[r2SCAN+rVV10] KTlTe2 (I-4): modulus of volume elasticity = 23 GPa, modulus of elasticity in shear = 8 GPa, Young's modulus (Y) = 22 GPa
[r2SCAN+U] cobalt iron oxide (Co2Fe2O7) (C2): volume = 13.3 Å^3/atom
[hybrid DFT (HSE06)] Mg2H3(BH4) (R-3m): theoretical smallest direct band-gap energy E_g,dir = 5.42 eV
[DFT (r2SCAN)] thallium silver strontium oxide (TlAgSr2O4) (Cmmm): magnetic moment = 0.00 μB per atom
[r2SCAN+rVV10] magnesium boride (MgB4) (Pnma): ρ_calc = 2.53 g/cc, E_hull (compound itself excluded from the hull) = -3 meV/atom, cohesive energy = 5.58 eV atom⁻¹; vs experimental value: density 2.495 g/cm³ (pycnometry)
[HSE06+D3] MgThN2 (P3m1): E_form = -1.31 eV atom⁻¹
[optB86b-vdW] Pd2SeS3 (Cc): volume = 20.6 Å^3/atom
[DFT-PBE] spinel CdFe2O4 (Fd-3m): volume = 12.1 Å^3/atom
[r2SCAN+rVV10] LiClO4 (Cc): ρ_calc = 2.44 g/cc, cohesive energy = 3.08 eV atom⁻¹; vs experimental value: LiClO4 (Pnma): density 2.43 g/cm³ (given as specific gravity)
[DFT (r2SCAN)] MoB2O6 (Pmn21): ρ_calc = 3.28 g/cc, cohesive energy = 6.20 eV atom⁻¹
[r2SCAN+rVV10] technetium bromide (TcBr3) (C2/c): volume = 25.8 Å^3/atom; vs experimental value: TcBr3 (Pmmn): volume 26.39 Å³/atom (149 K, diffraction)
[DFT (r2SCAN)] intermetallic CoOsAl2 (Fm-3m): volume = 12.5 Å^3/atom